First-principles data

Within MS0, Nb4ZnC2P (P-6m2) is found to have an E_f of -0.57 eV per atom.
Within PBEsol, K2CdBr3Cl (Cm) is found to have an εs of 8.2.
Ga5As3Sb2 (Imm2) was studied in r²SCAN, where its lowest zone-center optical phonon frequency (negative if imaginary) equals 53.84 cm⁻¹, its average κL at room temperature equals 19.53 W/(m K) and its directionally averaged lattice thermal conductivity at room temperature without isotope scattering equals 19.89 W/(m K).
Within LDA (VWN), TaPt2Ag (I4/mmm) is found to have a DOS within ~0.2 eV of EF of 0.538 states/eV per atom and an average Fermi velocity of 2.875 10⁵ m/s.
Within r²SCAN, L12 Ni3Ge (Pm-3m) (ε_[111] = +0.8%, uniaxial) is found to have a V/N of 11.1 Å³/atom.
Within HSE06, LaNi2Ga (R-3m) (in the unit cell of LaNi2Si) is found to have an average Fermi velocity of 4.825 10⁵ m/s.
beta-cristobalite-type GeO2 (I-42d) ((001) biaxial strain, ε = +2%) was studied in r²SCAN, where its energy relative to the unstrained structure equals 0.873 meV per atom and its mean biaxial stress (tension positive) equals 0.703 GPa.
Zn3CdAt8 (P-3m1) was studied in HSE06+D3, where its calculated VBM–CBM gap equals 2.13 eV.
Within optB86b-vdW, IrRh7 (Fm-3m) is found to have an E_f of -0.01 eV per atom.
Within PBEsol, Pt (ε_[001] = +3%, uniaxial) is found to have a DOS within ~0.2 eV of EF of 1.788 states/eV per atom, an average Fermi velocity of 4.282 10⁵ m/s, a direction-averaged Drude plasma frequency of 8.829 eV, an ab-plane unscreened plasma frequency of 8.865 eV, a ħω_p,c of 8.756 eV and a ⟨ρλ⟩ (orientational average) of 3.526 10⁻¹⁶ Ω m². Experimentally, unstrained Pt (Fm-3m) has a plasma energy of 6.6 eV (300 K, infrared Drude fit) and a plasma energy of 5.15 eV (Drude fit by eye to infrared optical constants).
SnSiSe4 (P-1) was studied in BEEF-vdW (remark: doubtful: the gap is so narrow that the bands may be crossed or inverted), where its calculated VBM–CBM gap equals 0.03 eV.
Within HSE06, Ba2CaO3 (Immm) (in the unit cell of Ba2SrO3) is found to have an average nearest-neighbor distance of 2.607 Å and a Ca-site bond length averaged over the 6 nearest neighbours of 2.593 Å.
Zr2TaNbGe2 (P-4m2) was studied in PBEsol, where its E_f equals -0.72 eV per atom.
LaHS2 (P21/m) (uniaxial [100] strain of -3%, laterally clamped) was studied in r²SCAN, where its energy relative to the unstrained structure equals 5.835 meV per atom and its longitudinal stress in uniaxial tension (+) or compression (−) equals -2.855 GPa.
Mn2CdSi (P4/mmm) was studied in LDA+SOC, where its magnetic moment equals 1.07 μB/atom.
TiPd2Sb (P4/mmm) was studied in BLYP, where its V/N equals 18.1 Å³/atom.
Nb2TiSiC4 (P3m1) was studied in HSE06, where its G_Hill equals 56.36 GPa, its aggregate Young's modulus Y (VRH) equals 154.5 GPa, its elastic tensor component C11 equals 307.1 GPa, its elastic tensor component C12 equals 141.8 GPa, its elastic tensor component C13 equals 173.9 GPa and its elastic tensor component C33 equals 217.5 GPa.
β-HgS (F-43m) (+1% uniaxial strain along [001]) was studied in PET-MAD-S 1.6+D3(BJ) (machine-learned potential), where its lowest zone-center optical phonon frequency (negative if imaginary) equals 155.6 cm⁻¹.
Within HSE06, zircon-type HfSiO4 ((110) biaxial strain, ε = -2%) is found to have a calculated smallest direct gap of 7.586 eV, an energy relative to the unstrained structure of 9.857 meV per atom and a mean biaxial stress (tension positive) of -7.401 GPa.
Within r²SCAN, MoVB4 (P6/mmm) is found to have an E_f of -0.52 eV per atom.
Hg2SnGeP4 (I-4) was studied in HSE06 (remark: without LO-TO splitting), where its ω_max(Γ) equals 375 cm⁻¹.
Within PBEsol, Sr6Bi3IBr2 (C2/m) is found to have a V/N of 37.4 Å³/atom.
Mg5ZnS2Te4 (P3m1) was studied in PBEsol (remark: without LO-TO splitting), where its ω_max(Γ) equals 367 cm⁻¹.
Within OFR2, ZrPb (Cmcm) is found to have a V/N of 24.3 Å³/atom.
Within AM05, Li3Sn (Fm-3m) (at 3 GPa) is found to have a DOS within ~0.2 eV of EF of 0.291 states/eV per atom and an average Fermi velocity of 8.884 10⁵ m/s.
Y6WO12 (R-3) (uniaxial [0001] strain of +2.4%, laterally clamped) was studied in revTPSS, where its calculated smallest direct gap equals 3.445 eV.
PtGe2 (Pnnm) was studied in MS-B86bl, where its V/N equals 17.5 Å³/atom. In experiments on it, the volume is 17.39 Å³/atom (diffraction).
MnGa4 (Im-3m) ((111) biaxial strain, ε = -1%) was studied in PBEsol+SOC, where its DOS within ~0.4 eV of EF equals 0.413 states/eV per atom, its largest on-site spin moment equals 1.094 Bohr magnetons and its magnitude of the largest atomic orbital magnetic moment equals 0.004 Bohr magnetons. Measurements on MnGa4 (Im-3m) find an ordered moment of 0.8 μB (for Mn, at 1.5 K, by neutron powder diffraction, on a polycrystal).
Within PBEsol, MgCd2Zn3S6 (Cm) is found to have a V/N of 21.5 Å³/atom.
Within PET-OMat-S (machine-learned potential), BiMoN3 (Cmcm) ((001) plane strained biaxially by -3%, remaining dimensions unchanged) is found to have a lowest zone-center optical phonon frequency (negative if imaginary) of 72.17 cm⁻¹.
Within r²SCAN, GaCl2Br (C2/m) is found to have a calculated VBM–CBM gap of 4.23 eV.
Within PET-OMat-S (machine-learned potential), Zn3MoN4 (Pmn21) (-2% biaxial strain in the (001) plane) is found to have a V/N of 12.2 Å³/atom. In the lab, unstrained Zn3MoN4 (Pmn21) shows a volume of 12.33 Å³/atom (295 K, diffraction).